At the r2SCAN level, Ba2NdPaO6 (space group Fm-3m) shows a largest local spin magnetic moment μ_spin of 2.878 Bohr magnetons.

According to PBE+U, Sb2Co2Ga2O9 (space group Pbam) has a largest local spin magnetic moment μ_spin of 0.000 Bohr magnetons.

At the vdW-DF-cx level, RuCrO3 (space group R3c) (remark: not the ground state) shows a largest local spin magnetic moment μ_spin of 2.100 Bohr magnetons.

In the lab, CoRh2O4 (Fd-3m) shows an ordered moment of 3.11 μB (for Co, at 4 K, by neutron diffraction, on a powder). According to PBEsol, CoRh2O4 (space group Fd-3m) (+1% biaxial strain in the (001) plane) has a largest local spin magnetic moment μ_spin of 2.296 Bohr magnetons, a ΔE vs. the undeformed cell of 1.618 meV atom⁻¹ and an average in-plane stress (tensile positive) of 2.648 GPa.

At the r2SCAN level, VLi2NaO3 (space group P4_2/mnm) shows a largest local spin magnetic moment μ_spin of 1.700 Bohr magnetons.

At the PBEsol level, a sheet of NiCl2 (strained +2.4% along both in-plane axes) shows a largest local spin magnetic moment μ_spin of 1.455 Bohr magnetons, a ΔE vs. the undeformed cell of 7.369 meV atom⁻¹ and an average in-plane stress (tensile positive) of 1.607 N/m.

According to r2SCAN, VTi3O8 (space group Cm) ((001) in-plane biaxial strain of -3%, no out-of-plane cell relaxation) has a largest local spin magnetic moment μ_spin of 0.945 Bohr magnetons, a ΔE vs. the undeformed cell of 33.05 meV atom⁻¹ and an average in-plane stress (tensile positive) of -15.32 GPa.

At the PBE level, AlNi9La2 (space group Cmmm) shows a largest local spin magnetic moment μ_spin of 0.050 Bohr magnetons.

According to HSE06, Fe2BiSbO6 (space group Cm) has a largest local spin magnetic moment μ_spin of 4.181 Bohr magnetons.

According to r2SCAN, FeMnCd2F10 (space group P2_1/c) has a largest local spin magnetic moment μ_spin of 4.280 Bohr magnetons.

At the r2SCAN level, Al2V2Rb2O7 (space group P1) shows a largest local spin magnetic moment μ_spin of 1.760 Bohr magnetons.

In the lab, NiBaF4 (Cmc21) shows an ordered moment of 1.96 μB (for Ni, 4.2 K, powder neutron diffraction). At the PBE level, NiBaF4 (space group Cmc2_1) shows a largest local spin magnetic moment μ_spin of 1.702 Bohr magnetons.

At the LDA level, Sc2FeSe4 (space group Fd-3m) shows a largest local spin magnetic moment μ_spin of 3.466 Bohr magnetons.

According to rev-vdW-DF2, alpha-TiCl3 has a largest local spin magnetic moment μ_spin of 0.834 Bohr magnetons.

At the r2SCAN level, perovskite VSrO3 (remark: doubtful) shows a largest local spin magnetic moment μ_spin of 1.007 Bohr magnetons.

According to PBE+D3(BJ), ReMo2TiS8 (space group P3m1) (under biaxial strain of +3% in the (0001) plane) has a largest local spin magnetic moment μ_spin of 0.091 Bohr magnetons, a ΔE vs. the undeformed cell of 20.93 meV atom⁻¹ and an average in-plane stress (tensile positive) of 6.228 GPa.

According to PBE, FeV2B2 (space group Pmc2_1) has a largest local spin magnetic moment μ_spin of 1.520 Bohr magnetons.

At the HSE06 level, CoCdSe2 (space group Cm) shows a largest local spin magnetic moment μ_spin of 2.487 Bohr magnetons.

At the PBE+U level, NiMgSiO4 olivine shows a largest local spin magnetic moment μ_spin of 1.800 Bohr magnetons.

At the PBEsol level, BiTiSc2O6 (space group R3) (under biaxial strain of +2.4% in the (11-20) plane) shows a largest local spin magnetic moment μ_spin of 0.324 Bohr magnetons, a ΔE vs. the undeformed cell of 8.120 meV atom⁻¹ and an average in-plane stress (tensile positive) of 4.513 GPa.

According to WC, MnSe2O6 (space group P2_1/c) has a largest local spin magnetic moment μ_spin of 2.614 Bohr magnetons.

According to MS2, a sheet of BiNiSbTe4 has a largest local spin magnetic moment μ_spin of 1.221 Bohr magnetons.

In experiments on unstrained MnPS3 (C2/m), the ordered moment is 4.43 μB (for Mn, by neutron diffraction). At the r2SCAN level, MnPS3 (space group C2/m) (under biaxial strain of -1% in the (001) plane) shows a largest local spin magnetic moment μ_spin of 4.238 Bohr magnetons.

In the lab, PVO4 (Cmcm) shows an ordered moment of 0.8 μB (for V, 2 K, neutron powder diffraction). At the LAK level, CrVO4-type PVO4 (space group Cmcm) (magnetic moments reversed on every other (001) plane) shows a largest local spin magnetic moment μ_spin of 1.845 Bohr magnetons.